Fe<sub>6</sub>IrGa [R-3m]
functional: DFT-r2SCAN
DOS within ~0.2 eV of E<sub>F</sub>: 0.485 states/eV per atom
spin polarization around the Fermi energy: -28.73 %
G<sub>VRH</sub>: 71.19 GPa
VRH Young's modulus: 188.7 GPa
C<sub>11</sub>: 325.0 GPa
C<sub>12</sub>: 134.0 GPa

MgZnSSe [P2/m], external pressure of 9 GPa
functional: DFT-r2SCAN
DOS within ~0.2 eV of E<sub>F</sub>: 0.109 states/eV per atom

TaCo2Al [Fm-3m], +2% biaxial strain in the (110) plane
functional: DFT-r2SCAN
DOS within ~0.2 eV of E<sub>F</sub>: 0.205 states/eV per atom
average Fermi velocity: 4.839 10⁵ m/s
spin polarization around the Fermi energy: 99.99 %
highest spin moment of any atom: 1.171 Bohr magnetons
expt.: unstrained TaCo2Al (Fm-3m): ordered moment = 0.75 μB (for Co)

anti-CdI2-type Ti2O [P-3m1]
functional: WC
DOS within ~0.2 eV of E<sub>F</sub>: 0.362 states/eV per atom
average Fermi velocity: 3.726 10⁵ m/s

RuNiAl<sub>2</sub> [P4/mmm], +3% (100) biaxial strain
functional: DFT-r2SCAN
DOS within ~0.2 eV of E<sub>F</sub>: 0.223 states/eV per atom
average Fermi velocity: 6.403 10⁵ m/s
average in-plane normal stress (+ tensile, − compressive): 10.66 GPa

Ti<sub>2</sub>TaMn<sub>3</sub> [P4/mmm]
functional: MN12-L
DOS within ~0.2 eV of E<sub>F</sub>: 0.932 states/eV per atom

V4CrNi3 [P4/mmm]
functional: DFT-PBEsol
DOS within ~0.2 eV of E<sub>F</sub>: 1.468 states/eV per atom

ScFeC<sub>2</sub> [Amm2]
functional: DFT-r2SCAN
DOS within ~0.2 eV of E<sub>F</sub>: 0.482 states/eV per atom
average Fermi velocity: 2.686 10⁵ m/s
spin polarization around the Fermi energy: -53.21 %
highest spin moment of any atom: 1.694 Bohr magnetons